compound & symmetry & method & cell volume per atom [Å³ per atom] & measured \\
\hline
RbCl & P63/mmc & DFT (PBE) & 46.1 & RbCl (Fm-3m): volume = 35.60 Å³/atom (diffraction) \\